r²SCAN gives BaMn2Sb2 (space group I4/mmm) a site magnetic moment (max.) of 4.15 μ_B, a net magnetization of 0.00 T and a ferromagnetic stabilization energy relative to the lowest competing magnetic order of -307 meV per magnetic atom. Measurements on it find an ordered moment of 3.83 μB (for Mn, at 6 K, by neutron diffraction, on a single crystal). r²SCAN gives NaAgFe2S4 (space group Pc) a site magnetic moment (max.) of 3.40 μ_B, a net magnetization of 0.00 T and a ferromagnetic stabilization energy relative to the lowest competing magnetic order of -515 meV per magnetic atom. r²SCAN predicts that Fe2IrPt2 (space group I4/mmm) has a site magnetic moment (max.) of 3.29 μ_B, a net magnetization of 0.00 T, an absolute value of the spin polarization at E_F of 0.00 % and a ferromagnetic stabilization energy relative to the lowest competing magnetic order of -109 meV per magnetic atom. r²SCAN predicts that Y2Ge (space group P-62m) has a site magnetic moment (max.) of 0.49 μ_B, a net magnetization of 0.30 T, an absolute value of the spin polarization at E_F of 80 % and a ferromagnetic stabilization energy relative to the lowest competing magnetic order of 36 meV per magnetic atom.